First-principles data

Be2Pd2Ru in No. 139; DFT-r2SCAN; net magnetic moment μ 0.12 Bohr magnetons per atom
ordered CaSe0.25S0.75 in No. 217; an optimally tuned hybrid (PBE-based); SR exact-exchange weight from optimal tuning 35.7 %; Wannier spread Ω of the orbital used for tuning 2.11 Å²
LiMgAlF6 in P42nm; DFT-r2SCAN; B0 90 GPa
C4MnNaSb in No. 63; r²SCAN+rVV10; net magnetic moment μ 0.00 Bohr magnetons per atom
VO in P63/mmc; r²SCAN+U; B0 183 GPa
Co14Fe3Y2 in No. 166; DFT-r2SCAN; D_calc 7.99 g/cm³; energy relative to competing phases 55 meV atom⁻¹; cohesive energy 4.73 eV atom⁻¹; density of states at the Fermi level 0.98 per eV per atom
SnTcTi2 in No. 225; DFT-r2SCAN; largest site-resolved magnetic moment 0.30 Bohr magnetons; volume magnetization μ0M 0.10 T; unsigned degree of spin polarisation at EF 38 %
Ni2P4PtTh3 in No. 122; DFT-r2SCAN; D_calc 9.81 g/cm³; energy relative to competing phases 144 meV atom⁻¹; cohesive energy 5.86 eV atom⁻¹
Au2Nb in No. 191; DFT-r2SCAN; volume per atom 17.2 Å³/atom [measured: volume = 16.89 Å³/atom (diffraction)]
CClN2Sc in No. 51; DFT-r2SCAN; shear modulus 26 GPa; Young's modulus (Y) 62 GPa
NaFeO2 in Fd-3m; r²SCAN+U; heat of formation -1.39 eV atom⁻¹ [measured: NaFeO2 (phase not stated): formation enthalpy = -706.1 kJ/mol, or -1.8296 eV/atom (298.15 K)]
ArAs2 in P-3m1; r²SCAN+rVV10; D_calc 3.51 g/cm³; energy relative to competing phases 27 meV atom⁻¹; cohesive energy 2.05 eV atom⁻¹
C2GaMo2Zr in No. 194; DFT-r2SCAN; net magnetic moment μ 0.00 Bohr magnetons per atom
Na2O6Ti3 in No. 12, element: Li; DFT-r2SCAN; average Li binding energy at interstitial sites 1.06 eV atom⁻¹; average Li intercalation voltage 1.06 V; volume increase of the Li-filled structure relative to the unfilled host -2.6 %; lithium uptake in atoms per formula unit 1; decomposition energy after filling with lithium (negative if stable) 15 meV atom⁻¹
MnO4Pd3 in No. 65; DFT-HSE06; calculated Eg^dir 1.61 eV; D_calc 7.22 g/cm³
BeLi5N3Sr in No. 12; DFT-r2SCAN; D_calc 2.68 g/cm³; energy relative to competing phases 102 meV atom⁻¹; cohesive energy 3.36 eV atom⁻¹
Hf2Fe17 in R-3m; DFT-r2SCAN; largest site-resolved magnetic moment 2.86 Bohr magnetons; volume magnetization μ0M 1.96 T; unsigned degree of spin polarisation at EF 48 %; lowest energy among non-FM spin configurations, referenced to FM 121 meV per magnetic atom
Cu4Ga2La in No. 139; DFT-r2SCAN; heat of formation -0.25 eV atom⁻¹
MnOPb8 in No. 59; DFT-r2SCAN; heat of formation -0.32 eV atom⁻¹
Cs3Au2Br in Cmcm; DFT-HSE06; calculated Eg^dir 1.95 eV
Li4Mn2Sb3 in No. 9; DFT-r2SCAN; D_calc 4.11 g/cm³; energy relative to competing phases 45 meV atom⁻¹; cohesive energy 2.77 eV atom⁻¹; density of states at the Fermi level 0.23 per eV per atom
CaO6SnY2 in No. 2; DFT-PBE; volume per atom 14.7 Å³/atom
K2NiF4-type La2NiO4; DFT-r2SCAN; heat of formation -2.96 eV atom⁻¹
BeHF in C2/m; r²SCAN+rVV10; heat of formation -1.75 eV atom⁻¹
Cd5OS4 in No. 119; DFT-r2SCAN; D_calc 5.07 g/cm³; energy relative to competing phases 48 meV atom⁻¹; cohesive energy 2.85 eV atom⁻¹
F3O3SbY3 in No. 160; the learned potential PET-MAD, at its own relaxed structure and not DFT's; equilibrium volume predicted by a machine-learned interatomic potential 15.62 Å³/atom; ML-potential energy of formation for structures optimised with the same potential -3.762 eV atom⁻¹; formation energy with respect to competing phases, with relaxations and energies from the same ML interatomic potential 51 meV atom⁻¹
MnO2 in No. 65; r²SCAN+U; volume per atom 9.7 Å³/atom [measured: MnO2 (P42/mnm): volume = 9.25 Å³/atom (diffraction)]
SmPd6In in P4/mmm; DFT-r2SCAN; heat of formation -0.66 eV atom⁻¹
Co2F12K5 in No. 12; r²SCAN+U; D_calc 2.98 g/cm³; energy relative to competing phases 7 meV atom⁻¹
O5UV in No. 17; r²SCAN+rVV10; net magnetic moment μ 0.00 Bohr magnetons per atom
ordered CoTe0.5S0.5 in No. 59; r²SCAN+rVV10; volume per atom 15.9 Å³/atom
HfIr6Os2Sc in No. 38; DFT-r2SCAN; net magnetic moment μ 0.00 Bohr magnetons per atom